Relaxed structures from a DFT study of Pt on Ti's site in PbTiO3 (P4mm)

They can include metastable forms and reference structures, such as a clean host or a free molecule. Learned potentials proposed many of the starting structures, and made any amorphous part.

A periodic cell (O69Pb23PtTi22, charge -1, atomic moments summing to 0.9 μB), relaxed in r2SCAN with forces of up to 0.16 eV/Å left:
115
Lattice="-11.5269 3.8423 0 0 -11.5269 4.4826 -3.8423 7.6846 8.9651" pbc="T T T"
Pb -0.03 -0.025 0.105
O -3.85 -1.936 1.668
O -9.609 -0.016 1.667
O -5.763 -0.01 1.671
O -1.948 -0.012 1.676
O -11.537 1.891 1.677
O -7.681 1.894 1.678
O -3.855 1.907 1.665
O -9.614 3.762 1.713
Ti -9.613 -1.931 2.116
Ti -5.768 -1.925 2.118
Ti -1.927 -1.926 2.13
Ti -9.607 1.898 2.143
Ti -5.766 1.917 2.135
Ti -1.947 1.919 2.143
O -9.616 -5.77 3.829
O -5.779 -5.763 3.879
O -1.92 -5.778 3.886
O -9.609 -1.937 3.874
O -5.782 -1.939 3.879
O -1.935 -1.934 3.885
O -9.612 1.902 3.905
O -5.759 1.908 3.889
O -1.935 1.918 3.906
O -9.608 5.771 4.211
Pb -11.448 3.93 4.541
Pb -7.775 3.938 4.54
Pb -7.671 -7.711 4.596
Pb -3.851 -7.685 4.583
Pb -11.559 -3.823 4.591
Pb -7.669 -3.815 4.598
Pb -3.844 -3.834 4.585
Pb -11.536 0.024 4.582
Pb -7.683 0.023 4.584
Pb -3.833 0.004 4.584
Pb -3.847 3.847 4.584
O -3.842 -5.753 6.149
O -5.76 0.009 6.149
O -5.746 -7.692 6.167
O -1.949 -7.678 6.158
O -11.61 -5.767 6.189
O -7.614 -5.765 6.213
O -9.609 -3.766 6.2
O -5.747 -3.83 6.164
O -1.932 -3.832 6.152
O -11.538 -1.899 6.158
O -7.679 -1.897 6.159
O -3.842 -1.908 6.15
O -9.614 0.005 6.151
O -11.527 1.923 6.16
O -7.694 1.92 6.157
O -3.856 1.927 6.154
O -9.608 3.829 6.196
O -13.454 3.852 6.157
O -5.765 3.853 6.161
O -11.551 5.766 6.196
O -7.669 5.772 6.196
O -13.454 7.682 6.158
Pt -9.614 -5.765 6.417
Ti -5.752 -5.76 6.633
Ti -1.925 -5.754 6.614
Ti -9.608 -1.901 6.626
Ti -5.761 -1.908 6.617
Ti -1.913 -1.904 6.601
Ti -9.609 1.918 6.618
Ti -5.784 1.94 6.6
Ti -13.468 5.767 6.618
Ti -9.611 5.77 6.58
Ti -5.753 5.77 6.612
O -5.752 -5.763 8.396
O -13.46 -1.911 8.368
O -9.612 -1.904 8.389
O -5.759 -1.9 8.371
O -13.447 1.933 8.361
O -9.607 1.911 8.378
O -5.778 1.931 8.361
O -13.469 5.768 8.378
O -9.61 5.766 8.353
O -5.742 5.773 8.377
O -13.443 9.605 8.355
Pb -11.45 -3.927 9.02
Pb -7.783 -3.927 9.018
Pb -3.861 -3.841 9.05
Pb -3.857 0.003 9.047
Pb -11.526 3.85 9.037
Pb -11.533 -0.013 9.051
Pb -7.688 -0.009 9.062
Pb -7.696 3.843 9.051
Pb -3.85 3.834 9.062
Pb -11.526 7.67 9.051
Pb -7.702 7.671 9.053
O -3.837 -5.758 10.635
O -5.762 -3.844 10.638
O -11.525 -1.912 10.637
O -7.697 -1.914 10.646
O -3.856 -1.917 10.611
O -13.453 -0.004 10.611
O -9.614 0.008 10.639
O -5.771 0.001 10.635
O -11.53 1.926 10.614
O -7.694 1.921 10.64
O -3.854 1.917 10.639
O -13.454 3.845 10.61
O -9.616 3.84 10.628
O -5.779 3.835 10.636
O -11.531 5.758 10.632
O -9.613 -3.818 10.681
Ti -13.456 1.918 11.044
Ti -13.437 -1.93 11.077
Ti -9.614 -1.907 11.101
Ti -5.782 -1.933 11.077
Ti -9.618 1.922 11.084
Ti -5.774 1.92 11.09
O -5.768 -1.93 12.837
O -9.628 -1.899 12.864

A periodic cell (O69Pb23PtTi22, charge +1, atomic moments summing to 0.9 μB), relaxed in r2SCAN with forces of up to 0.14 eV/Å left:
115
Lattice="-11.5269 3.8423 0 0 -11.5269 4.4826 -3.8423 7.6846 8.9651" pbc="T T T"
Pb -0.075 -0.098 0.06
O -9.61 3.774 1.622
O -3.842 -1.936 1.69
O -9.606 -0.014 1.69
O -5.756 -0.004 1.694
O -1.93 -0.013 1.671
O -11.537 1.893 1.671
O -7.675 1.899 1.68
O -3.846 1.912 1.69
Ti -5.756 -1.919 2.139
Ti -1.924 -1.927 2.143
Ti -9.606 1.906 2.129
Ti -1.941 1.922 2.12
Ti -9.605 -1.922 2.166
Ti -5.764 1.919 2.151
O -9.599 5.766 3.654
O -5.72 -5.765 3.917
O -1.925 -5.761 3.899
O -9.609 -1.882 3.92
O -5.758 -1.918 3.902
O -1.916 -1.914 3.902
O -9.604 1.929 3.888
O -5.77 1.928 3.908
O -1.918 1.919 3.874
O -9.609 -5.769 4.095
Pb -7.601 -7.772 4.55
Pb -3.837 -7.678 4.59
Pb -3.823 -3.819 4.595
Pb -11.602 -3.744 4.56
Pb -7.607 -3.742 4.561
Pb -11.53 0.035 4.593
Pb -7.678 0.031 4.597
Pb -3.838 0.009 4.589
Pb -3.841 3.842 4.582
Pb -11.512 3.854 4.564
Pb -7.708 3.855 4.571
O -11.572 -5.765 6.074
O -7.634 -5.766 6.075
O -9.602 -3.767 6.121
O -5.773 3.849 6.144
O -13.435 3.854 6.148
O -9.603 3.867 6.144
O -11.507 5.765 6.146
O -7.708 5.769 6.147
O -13.431 7.674 6.145
O -5.745 -7.693 6.163
O -1.933 -7.666 6.172
Pt -9.601 -5.76 6.236
O -3.834 -5.746 6.181
O -5.75 -3.819 6.171
O -1.923 -3.825 6.18
O -11.535 -1.888 6.173
O -7.669 -1.886 6.181
O -3.834 -1.894 6.178
O -9.607 0.024 6.181
O -5.754 0.016 6.176
O -11.523 1.949 6.155
O -7.689 1.946 6.166
O -3.834 1.936 6.172
Ti -5.737 -5.752 6.609
Ti -1.916 -5.741 6.643
Ti -9.603 -1.895 6.627
Ti -5.747 -1.901 6.641
Ti -1.915 -1.905 6.628
Ti -9.611 1.936 6.627
Ti -5.759 1.929 6.621
Ti -13.44 5.757 6.62
Ti -5.774 5.761 6.595
Ti -9.61 5.76 6.673
O -5.763 -5.75 8.364
O -13.439 -1.903 8.403
O -9.605 -1.915 8.386
O -5.744 -1.915 8.402
O -13.439 1.937 8.387
O -9.625 1.937 8.385
O -5.76 1.923 8.381
O -13.437 5.744 8.379
O -9.616 5.752 8.426
O -5.772 5.758 8.356
O -13.441 9.554 8.368
Pb -7.701 -3.846 9.042
Pb -11.511 -3.856 9.053
Pb -3.826 -3.825 9.098
Pb -11.54 0.017 9.099
Pb -7.686 0.004 9.072
Pb -3.826 -0.014 9.104
Pb -11.548 3.819 9.115
Pb -7.683 3.833 9.08
Pb -3.845 3.815 9.069
Pb -11.533 7.662 9.082
Pb -7.697 7.681 9.074
O -3.841 -5.763 10.649
O -9.607 -3.864 10.625
O -5.768 -3.842 10.634
O -11.526 -1.932 10.629
O -7.69 -1.932 10.627
O -3.818 -1.928 10.729
O -13.442 0.02 10.726
O -9.611 -0.003 10.661
O -5.763 -0.005 10.658
O -11.555 1.917 10.739
O -7.687 1.912 10.652
O -3.84 1.91 10.664
O -13.451 3.81 10.741
O -9.611 3.833 10.672
O -5.769 3.834 10.651
O -11.531 5.754 10.675
Ti -13.446 -1.936 11.095
Ti -9.604 -1.932 11.079
Ti -5.772 -1.925 11.106
Ti -9.601 1.921 11.129
Ti -5.77 1.924 11.103
Ti -13.451 1.914 11.244
O -9.609 -1.934 12.841
O -5.809 -1.932 12.861

A periodic cell (O69Pb23PtTi22, charge -4), relaxed in r2SCAN:
115
Lattice="-11.5269 3.8423 0 0 -11.5269 4.4826 -3.8423 7.6846 8.9651" pbc="T T T"
O -9.609 3.648 1.399
O -9.594 0.006 1.639
O -3.857 -1.961 1.67
O -5.751 -0.018 1.652
O -1.972 -0.046 1.724
O -3.853 1.881 1.656
O -11.535 1.881 1.762
O -7.668 1.895 1.751
Ti -9.605 -1.907 2.11
Ti -5.764 -1.922 2.132
Ti -1.925 -1.938 2.148
Ti -5.752 1.91 2.147
Ti -9.599 1.88 2.178
Ti -1.951 1.905 2.17
Pt -9.609 4.923 2.961
O -9.602 -5.731 3.811
O -5.696 -5.77 3.854
O -1.953 -5.736 3.888
O -1.974 -1.984 3.905
O -5.741 -1.897 3.885
O -9.598 -1.831 3.858
O -5.704 1.843 3.906
O -9.596 1.772 3.967
O -1.878 1.877 3.956
Pb -11.512 3.814 4.546
Pb -7.715 3.813 4.54
O -9.613 6.189 4.513
Pb -3.827 -7.684 4.607
Pb -11.517 -7.601 4.596
Pb -7.691 -7.599 4.601
Pb -3.855 -3.835 4.623
Pb -11.531 -0.021 4.647
Pb -7.694 -0.025 4.639
Pb -3.827 -0.02 4.644
Pb -3.852 3.815 4.641
Pb -11.418 -3.944 4.721
Pb -7.793 -3.946 4.729
O -11.725 -5.783 6.053
O -7.489 -5.783 6.064
O -5.697 -7.713 6.245
O -3.835 -5.747 6.165
O -1.967 -3.847 6.208
O -9.607 -3.673 6.151
O -3.842 -1.941 6.203
O -9.611 -0.005 6.199
O -5.703 -0.012 6.195
O -3.838 1.905 6.174
O -9.605 3.796 6.184
O -13.481 7.663 6.182
O -1.984 -7.671 6.259
O -5.732 -3.82 6.258
O -11.559 -1.874 6.27
O -7.665 -1.86 6.275
O -11.55 1.843 6.306
O -7.666 1.837 6.291
O -13.525 3.813 6.347
O -5.672 3.818 6.316
O -11.567 5.73 6.263
O -7.646 5.726 6.257
O -9.604 7.731 6.467
Ti -9.608 5.771 6.578
Ti -5.739 -5.774 6.67
Ti -1.937 -5.762 6.678
Ti -9.608 -1.917 6.709
Ti -5.757 -1.921 6.683
Ti -1.925 -1.932 6.713
Ti -9.609 1.91 6.659
Ti -5.762 1.911 6.671
Ti -13.449 5.744 6.664
Ti -5.766 5.744 6.665
O -13.451 9.511 8.341
O -13.505 -1.887 8.439
O -5.726 -1.875 8.444
O -9.608 1.937 8.422
O -5.727 1.878 8.431
O -9.614 5.69 8.393
O -5.763 5.749 8.431
O -13.46 5.811 8.429
O -5.814 -5.783 8.456
O -9.617 -1.991 8.492
O -13.479 1.879 8.478
Pb -11.472 -3.927 9.012
Pb -7.745 -3.933 9.025
Pb -11.489 3.885 9.048
Pb -7.702 3.872 9.048
Pb -11.497 7.699 9.044
Pb -3.875 -3.867 9.103
Pb -11.527 -0.027 9.096
Pb -7.683 -0.011 9.085
Pb -3.856 0.008 9.074
Pb -3.844 3.872 9.064
Pb -7.69 7.665 9.058
O -3.845 -5.758 10.649
O -3.853 -1.902 10.648
O -13.456 -0.004 10.649
O -9.605 0.014 10.634
O -5.768 0.012 10.645
O -11.521 1.921 10.626
O -7.682 1.923 10.619
O -9.618 3.844 10.631
O -5.778 3.83 10.629
O -13.442 3.865 10.624
O -11.522 5.777 10.627
O -5.747 -3.849 10.711
O -11.521 -1.903 10.682
O -7.694 -1.889 10.66
O -3.843 1.941 10.656
Ti -13.448 1.931 11.023
Ti -13.437 -1.953 11.078
Ti -5.792 -1.932 11.088
Ti -9.595 1.924 11.071
Ti -5.764 1.927 11.101
Ti -9.603 -1.918 11.151
O -5.847 -1.922 12.837
O -9.583 -1.843 12.919

A periodic cell (O69Pb23PtTi22, charge -3, atomic moments summing to 0.9 μB), relaxed in r2SCAN:
115
Lattice="-11.5269 3.8423 0 0 -11.5269 4.4826 -3.8423 7.6846 8.9651" pbc="T T T"
Pb -11.528 3.874 0.09
O -9.62 3.636 1.377
O -9.598 -0.017 1.632
O -3.851 -1.962 1.678
O -1.961 -0.051 1.702
O -5.749 -0.022 1.673
O -11.543 1.872 1.719
O -7.668 1.892 1.723
O -3.837 1.878 1.685
Ti -9.606 -1.931 2.114
Ti -5.765 -1.935 2.143
Ti -9.603 1.855 2.138
Ti -5.755 1.914 2.142
Ti -1.922 -1.945 2.15
Ti -1.919 1.882 2.182
Pt -9.683 4.985 2.869
O -9.593 -5.743 3.813
O -5.713 -5.765 3.885
O -1.929 -5.758 3.914
O -1.94 -1.955 3.911
O -9.605 -1.872 3.864
O -5.75 -1.922 3.896
O -9.607 1.807 3.917
O -5.754 1.895 3.907
O -1.898 1.847 3.954
O -9.612 6.197 4.458
Pb -3.808 -7.705 4.625
Pb -7.688 -7.614 4.602
Pb -3.866 -3.858 4.62
Pb -11.529 -0.037 4.622
Pb -7.694 -0.036 4.599
Pb -3.832 -0.021 4.611
Pb -11.532 3.815 4.587
Pb -7.708 3.835 4.589
Pb -3.84 3.829 4.606
Pb -11.391 -3.976 4.76
Pb -7.796 -3.971 4.751
O -7.524 -5.816 6.139
O -5.692 -7.713 6.223
O -11.615 -5.853 6.176
O -3.819 -5.77 6.171
O -1.953 -3.847 6.192
O -9.596 -3.675 6.184
O -3.843 -1.932 6.182
O -9.599 0.009 6.174
O -5.731 -0.004 6.17
O -11.54 1.883 6.233
O -7.678 1.903 6.17
O -3.847 1.914 6.165
O -9.603 3.816 6.152
O -5.736 3.824 6.195
O -11.563 5.731 6.242
O -7.655 5.734 6.223
O -13.466 7.663 6.17
O -1.921 -7.703 6.257
O -5.734 -3.837 6.253
O -11.54 -1.872 6.25
O -7.663 -1.866 6.257
O -13.505 3.818 6.264
O -9.598 7.738 6.42
Ti -9.609 1.914 6.623
Ti -5.762 1.909 6.62
Ti -13.452 5.753 6.643
Ti -9.612 5.786 6.569
Ti -5.762 5.756 6.631
Ti -5.743 -5.783 6.674
Ti -1.919 -5.772 6.661
Ti -9.599 -1.908 6.7
Ti -5.761 -1.923 6.66
Ti -1.931 -1.936 6.666
O -13.461 9.515 8.342
O -13.484 -1.893 8.419
O -5.726 -1.876 8.417
O -13.469 1.887 8.429
O -9.59 1.929 8.383
O -5.76 1.897 8.379
O -9.61 5.702 8.374
O -5.763 5.724 8.394
O -13.464 5.782 8.406
O -5.789 -5.8 8.455
O -9.608 -1.963 8.486
Pb -11.449 -3.886 9.02
Pb -7.756 -3.898 9.019
Pb -11.493 3.869 9.043
Pb -11.489 7.683 9.042
Pb -3.87 -3.862 9.093
Pb -11.518 -0.029 9.095
Pb -7.678 -0.016 9.099
Pb -3.858 0 9.072
Pb -3.854 3.847 9.058
Pb -7.694 3.856 9.051
Pb -7.689 7.662 9.068
O -3.842 -5.776 10.641
O -3.85 -1.911 10.639
O -13.458 -0.01 10.64
O -11.515 1.916 10.624
O -7.679 1.915 10.643
O -3.847 1.927 10.65
O -9.611 3.834 10.634
O -13.443 3.851 10.614
O -11.521 5.764 10.629
O -5.747 -3.847 10.701
O -11.516 -1.905 10.684
O -7.682 -1.892 10.684
O -9.601 0.016 10.652
O -5.762 0.004 10.655
O -5.777 3.82 10.651
Ti -13.442 1.922 11.028
Ti -13.435 -1.955 11.079
Ti -5.775 -1.932 11.11
Ti -9.595 1.924 11.1
Ti -5.76 1.914 11.127
Ti -9.596 -1.905 11.165
O -9.58 -1.859 12.93
O -5.785 -1.924 12.866

A periodic cell (O36Pb12PtTi11), relaxed in HSE06:
60
Lattice="7.6846 -3.8423 4.4826 3.8423 7.6846 -4.4826 -3.8423 7.6846 4.4826" pbc="T T T"
Pb 3.771 7.611 -4.331
O 3.821 5.731 -2.773
Ti 5.786 5.734 -2.367
O 5.785 5.747 -0.639
O 1.907 5.79 -0.581
O 1.895 9.628 -0.625
O 1.907 1.905 -0.414
Pb 3.9 7.768 0.046
Pb 7.608 7.771 0.044
Pb 3.922 11.44 0.045
Pb -0.089 3.925 0.134
Pb 3.909 3.929 0.108
Pb 7.687 3.854 0.144
Pb -0.031 7.721 0.182
Pb -0.009 11.486 0.191
O 3.906 1.912 1.644
O 1.928 3.91 1.643
O 3.868 5.794 1.646
O 5.774 7.716 1.638
O 3.862 9.606 1.65
O 1.917 -0.065 1.656
O 5.779 -0.028 1.696
O -0.066 1.929 1.665
O 7.683 1.899 1.706
O 9.579 3.83 1.701
O 5.78 3.858 1.674
O -0.018 5.791 1.699
O 7.68 5.777 1.665
O 1.921 7.705 1.672
O 1.915 11.503 1.695
Pt 1.924 1.925 1.765
O -0.029 9.597 1.779
Ti 5.768 1.929 2.13
Ti 1.948 5.79 2.107
Ti 5.776 5.786 2.129
Ti 9.575 5.785 2.131
Ti 9.592 1.915 2.186
Ti 1.936 9.6 2.163
Ti 5.766 9.6 2.17
Ti -1.943 9.582 2.293
O 1.942 1.948 3.721
O 1.959 5.779 3.837
O 5.778 5.795 3.845
O 5.74 -1.953 3.879
O 5.761 1.94 3.858
O -1.952 5.732 3.889
O 1.98 9.588 3.879
O 5.771 9.584 3.889
Pb 3.787 3.787 4.566
Pb 0.082 7.591 4.603
Pb 3.873 7.639 4.67
O 3.826 1.937 6.145
O 1.929 3.821 6.143
O 0.021 5.732 6.147
O 5.739 0.031 6.157
O 5.752 3.869 6.255
O 3.864 5.745 6.25
O 5.747 7.642 6.271
Ti 1.927 5.743 6.647
Ti 5.746 1.924 6.656

A periodic cell (O36Pb12PtTi11, charge -1, net moment 1 μB), relaxed in HSE06:
60
Lattice="7.6846 -3.8423 4.4826 3.8423 7.6846 -4.4826 -3.8423 7.6846 4.4826" pbc="T T T"
Pb 3.814 7.656 -4.346
O 3.833 5.735 -2.812
Ti 5.779 5.731 -2.34
O 1.91 1.905 -0.689
O 1.926 5.728 -0.632
O 5.752 5.727 -0.611
O 1.92 9.616 -0.62
Pb -0.035 3.864 0.147
Pb 7.691 3.851 0.138
Pb 0.004 7.688 0.129
Pb 3.933 7.785 0.09
Pb 7.585 7.79 0.087
Pb 3.936 11.43 0.084
Pb 0.009 11.525 0.121
Pb 3.854 3.883 0.151
O -0.004 9.604 1.646
O 1.911 -0.079 1.722
O 5.782 -0.009 1.679
O -0.077 1.921 1.708
O 3.913 1.912 1.746
O 7.688 1.907 1.664
O 5.782 3.843 1.69
O 9.585 3.83 1.677
O 1.924 3.917 1.728
O 0.004 5.784 1.674
O 3.861 5.778 1.689
O 7.676 5.762 1.673
O 1.916 7.702 1.672
O 5.772 7.677 1.711
O 3.825 9.607 1.713
O 1.911 11.511 1.676
Pt 1.916 1.918 1.934
Ti 9.608 1.908 2.133
Ti 1.937 5.794 2.142
Ti 9.582 5.783 2.136
Ti 1.901 9.609 2.146
Ti 5.765 9.613 2.108
Ti 5.773 1.917 2.15
Ti 5.772 5.76 2.155
O 5.784 9.628 3.84
O 5.793 -1.923 3.873
O 5.797 1.899 3.878
O -1.905 5.792 3.867
O 1.909 5.799 3.87
O 5.786 5.767 3.874
O 1.891 9.608 3.869
O 1.922 1.925 4.186
Pb 3.74 3.744 4.56
Pb 0.011 7.643 4.633
Pb 3.846 7.675 4.606
O 5.767 3.834 6.13
O 3.83 5.759 6.132
O 5.753 7.68 6.12
O 5.753 0.024 6.17
O 3.859 1.933 6.185
O 1.925 3.858 6.184
O 0.014 5.749 6.18
Ti 5.776 1.931 6.628
Ti 5.739 5.74 6.564
Ti 1.927 5.77 6.635

A periodic cell (O36Pb12PtTi11, charge -2), relaxed in HSE06 with forces of up to 0.19 eV/Å left:
60
Lattice="7.6846 -3.8423 4.4826 3.8423 7.6846 -4.4826 -3.8423 7.6846 4.4826" pbc="T T T"
Pb 3.817 7.666 -4.392
O 3.851 5.737 -2.857
Ti 5.775 5.753 -2.333
O 1.94 5.69 -0.724
O 5.721 5.751 -0.598
O 1.995 9.604 -0.627
Pb -0.001 3.837 0.117
Pb 7.699 3.846 0.127
Pb 0.049 7.653 0.08
Pb 3.981 7.821 0.138
O 5.723 9.58 0.147
Pb 3.954 11.414 0.146
Pb 0.026 11.564 0.067
Pb 3.821 3.881 0.16
Pb 7.574 7.795 0.165
O 0.013 9.6 1.534
O 5.781 0.008 1.647
O 7.677 1.914 1.619
O 9.588 3.844 1.65
O 0.027 5.779 1.634
O 1.902 -0.085 1.732
O -0.082 1.923 1.675
O 5.784 3.835 1.687
O 1.922 3.931 1.733
O 3.86 5.764 1.723
O 7.68 5.76 1.693
O 1.908 7.694 1.679
O 1.906 11.52 1.672
O 3.913 1.919 1.805
Pt 1.911 1.922 1.876
O 5.772 7.638 1.863
O 3.783 9.605 1.856
Ti 9.615 1.905 2.037
Ti 5.747 1.91 2.147
Ti 9.616 5.782 2.125
Ti 1.87 9.615 2.147
Ti 5.757 9.613 2.125
Ti 5.77 5.731 2.194
Ti 1.933 5.783 2.16
O -1.919 9.577 3.588
O 5.815 -1.856 3.871
O 5.809 1.862 3.879
O 5.776 5.693 3.916
O -1.832 5.822 3.854
O 1.861 5.78 3.887
O 1.785 9.62 3.873
O 5.801 9.675 3.931
Pb 3.704 3.703 4.593
Pb -0.046 7.68 4.632
Pb 3.823 7.713 4.554
O 5.778 3.796 6.035
O 3.803 5.762 6.043
O 5.756 7.69 6.003
O 5.766 0.024 6.168
O 0.008 5.763 6.204
O 3.893 1.928 6.285
O 1.923 3.894 6.286
Ti 5.74 5.732 6.387
Ti 5.808 1.929 6.61
Ti 1.922 5.798 6.627

A periodic cell (O36Pb12PtTi11, charge -3, net moment 1 μB), relaxed in HSE06 with forces of up to 0.22 eV/Å left:
60
Lattice="7.6846 -3.8423 4.4826 3.8423 7.6846 -4.4826 -3.8423 7.6846 4.4826" pbc="T T T"
Pb 3.828 7.713 -4.404
O 3.813 5.742 -2.84
Ti 5.763 5.684 -2.378
O 1.941 1.95 -0.718
O 1.893 5.798 -0.689
O 5.76 5.69 -0.64
O 1.936 9.538 -0.624
Pb 7.636 3.851 0.094
Pb -0.001 7.65 0.141
Pb 3.84 7.654 0.11
Pb 7.675 7.689 0.107
Pb -0.029 11.56 0.063
Pb 0.12 3.728 0.261
Pb 3.73 3.733 0.271
O 1.888 -0.203 1.374
O -0.118 1.841 1.645
O 4.033 1.895 1.614
O 7.688 1.902 1.604
O 9.541 3.82 1.625
O 7.663 5.779 1.629
O 5.769 7.678 1.633
O -0.012 9.628 1.613
O 1.896 11.521 1.629
O 5.813 0 1.668
O 5.811 3.859 1.737
O 1.915 4.045 1.661
O -0.015 5.799 1.706
O 1.844 7.701 1.718
O 3.795 9.586 1.689
O 3.856 5.796 1.798
Ti 9.598 1.927 2.081
Ti 9.591 5.748 2.124
Ti 1.906 9.613 2.101
Ti 5.747 9.642 2.052
Ti 5.794 1.91 2.168
Ti 1.916 5.788 2.204
Ti 5.76 5.773 2.15
Pt 1.821 1.149 2.845
O -1.96 5.741 3.816
O 5.744 9.54 3.81
O 1.941 9.654 3.82
O 5.726 -1.827 3.888
O 5.746 1.894 3.909
O 5.821 5.825 3.872
O 1.893 5.698 3.954
O 1.896 2.365 4.418
Pb 0.086 3.814 4.512
Pb 3.749 3.782 4.521
Pb 3.84 7.696 4.584
Pb -0.022 7.752 4.625
O 5.776 3.85 6.148
O 5.744 7.69 6.08
O 5.761 -0.014 6.203
O 3.855 1.92 6.165
O 0.001 5.78 6.202
O 3.836 5.771 6.15
O 1.911 3.902 6.361
Ti 5.744 5.756 6.528
Ti 5.761 1.915 6.589
Ti 1.909 5.794 6.643

A periodic cell (O36Pb12PtTi11, charge -4), relaxed in HSE06:
60
Lattice="7.6846 -3.8423 4.4826 3.8423 7.6846 -4.4826 -3.8423 7.6846 4.4826" pbc="T T T"
Pb 3.821 7.759 -4.392
O 3.819 5.73 -2.808
Ti 5.773 5.703 -2.374
O 1.922 1.964 -0.733
O 1.848 5.771 -0.697
O 5.786 5.644 -0.626
O 2 9.53 -0.585
Pb 3.89 7.654 0.039
Pb 7.643 7.69 0.025
Pb 7.648 3.867 0.094
Pb -0.019 11.575 0.078
Pb 0.079 3.749 0.24
Pb 0.013 7.642 0.162
Pb 3.713 3.76 0.258
O 1.889 -0.182 1.384
O -0.225 1.881 1.512
O 4.04 1.924 1.544
O 5.798 0.005 1.646
O 7.683 1.897 1.59
O 9.556 3.804 1.644
O 1.877 4.038 1.64
O 5.777 7.655 1.642
O -0.005 9.643 1.612
O 1.91 11.53 1.621
O 5.814 3.862 1.724
O 7.672 5.718 1.713
O -0.026 5.808 1.71
O 3.805 9.57 1.679
O 1.822 7.693 1.777
O 3.852 5.74 1.864
Ti 5.76 9.64 2.046
Ti 5.787 1.919 2.13
Ti 9.593 1.931 2.076
Ti 9.573 5.773 2.149
Ti 1.924 9.609 2.093
Ti 1.922 5.783 2.222
Ti 5.769 5.77 2.176
Pt 1.894 1.105 2.93
O 5.722 -1.858 3.838
O 5.747 9.526 3.812
O 1.965 9.675 3.809
O 5.718 1.92 3.877
O -1.96 5.773 3.853
O 5.827 5.822 3.901
O 1.877 5.673 3.971
O 1.916 2.379 4.444
Pb 0.075 3.776 4.486
Pb 3.772 3.765 4.518
Pb 3.841 7.706 4.568
Pb -0.04 7.76 4.614
O 5.783 3.86 6.142
O 3.839 5.774 6.123
O 5.74 7.69 6.059
O 3.864 1.937 6.174
O -0.007 5.79 6.189
O 5.787 0.011 6.321
O 1.899 3.893 6.378
Ti 5.743 5.757 6.513
Ti 5.757 1.909 6.627
Ti 1.905 5.779 6.604

A periodic cell (O36Pb12PtTi11, charge +1, net moment 1 μB), relaxed in HSE06 with forces of up to 0.12 eV/Å left:
60
Lattice="7.6846 -3.8423 4.4826 3.8423 7.6846 -4.4826 -3.8423 7.6846 4.4826" pbc="T T T"
Pb 3.76 7.596 -4.359
O 3.826 5.73 -2.774
Ti 5.772 5.758 -2.363
O 1.917 5.817 -0.583
O 5.792 5.767 -0.639
O 1.9 9.624 -0.639
O 1.915 1.911 -0.387
Pb 7.684 3.844 0.133
Pb 3.926 3.932 0.083
Pb 3.833 7.699 0.109
Pb 7.663 7.703 0.127
Pb 3.852 11.506 0.142
Pb -0.027 7.719 0.181
Pb -0.016 11.484 0.191
O 1.923 -0.057 1.615
O -0.051 1.933 1.585
O 3.893 1.912 1.556
O 1.929 3.899 1.603
O 3.858 5.796 1.646
O 5.769 -0.026 1.693
Pt 1.925 1.923 1.715
O 7.679 1.903 1.717
O 9.585 3.834 1.691
O 5.775 3.862 1.669
O -0.02 5.784 1.698
O 7.682 5.79 1.661
O 1.923 7.696 1.685
O 5.771 7.713 1.657
O 3.865 9.602 1.672
O 1.932 11.506 1.687
O -0.028 9.597 1.797
Ti 5.776 1.933 2.124
Ti 1.933 5.766 2.12
Ti 5.764 5.78 2.137
Ti 9.582 5.772 2.124
Ti 9.596 1.924 2.183
Ti 1.944 9.595 2.175
Ti 5.766 9.595 2.201
Ti -1.925 9.599 2.31
O 1.946 1.934 3.585
O 5.748 1.947 3.846
O 1.959 5.757 3.846
O 5.708 -1.922 3.881
O -1.934 5.695 3.89
O 5.761 5.773 3.855
O 1.992 9.587 3.888
O 5.766 9.574 3.922
Pb 7.593 0.103 4.581
Pb 3.858 3.865 4.645
Pb 0.108 7.594 4.571
Pb 3.874 7.65 4.669
O 5.73 0.023 6.128
O 0.014 5.717 6.125
O 3.825 1.933 6.171
O 1.93 3.82 6.173
O 5.747 3.872 6.267
O 3.868 5.742 6.263
O 5.746 7.641 6.291
Ti 5.746 1.918 6.658
Ti 1.924 5.749 6.65

A periodic cell (O36Pb12PtTi11, charge +2, net moment 2 μB), relaxed in HSE06 with forces of up to 0.12 eV/Å left:
60
Lattice="7.6846 -3.8423 4.4826 3.8423 7.6846 -4.4826 -3.8423 7.6846 4.4826" pbc="T T T"
O 3.832 5.739 -2.787
Ti 5.771 5.732 -2.38
O 5.775 5.739 -0.654
O 1.933 5.792 -0.579
O 1.906 9.623 -0.64
O 1.933 1.922 -0.384
Pb 11.432 3.739 0.106
Pb 7.687 3.843 0.14
Pb 3.948 3.947 0.099
Pb 3.837 7.712 0.096
Pb 3.866 11.491 0.148
Pb -0.029 7.722 0.182
Pb 7.667 7.7 0.151
Pb -0.018 11.478 0.174
O 1.916 -0.028 1.596
O -0.032 1.932 1.57
O 3.862 1.921 1.57
O 1.93 3.868 1.562
O 5.752 -0.015 1.697
Pt 1.919 1.926 1.705
O 7.682 1.906 1.726
O 9.597 3.837 1.693
O 5.764 3.854 1.682
O -0.011 5.764 1.694
O 3.852 5.772 1.65
O 7.678 5.79 1.667
O 1.922 7.695 1.699
O 5.764 7.711 1.658
O 3.861 9.604 1.665
O 1.938 11.509 1.676
O -0.023 9.602 1.792
Ti 5.796 1.929 2.131
Ti 1.931 5.797 2.117
Ti 5.758 5.785 2.149
Ti 9.573 5.767 2.126
Ti 9.607 1.915 2.187
Ti 1.94 9.601 2.178
Ti 5.764 9.596 2.206
Ti -1.915 9.606 2.315
O 1.897 1.949 3.583
O 1.952 5.767 3.84
O 5.699 -1.92 3.888
O 5.778 1.933 3.854
O -1.926 5.7 3.896
O 5.756 5.782 3.865
O 1.974 9.608 3.895
O 5.762 9.578 3.929
Pb 7.576 0.121 4.567
Pb 0.116 7.579 4.556
Pb 3.872 3.875 4.661
Pb 3.877 7.655 4.677
O 5.734 0.017 6.123
O 0.011 5.727 6.111
O 3.825 1.928 6.181
O 1.924 3.822 6.179
O 5.756 3.873 6.273
O 3.868 5.747 6.27
O 5.75 7.642 6.287
Ti 5.747 1.921 6.665
Ti 1.923 5.749 6.655
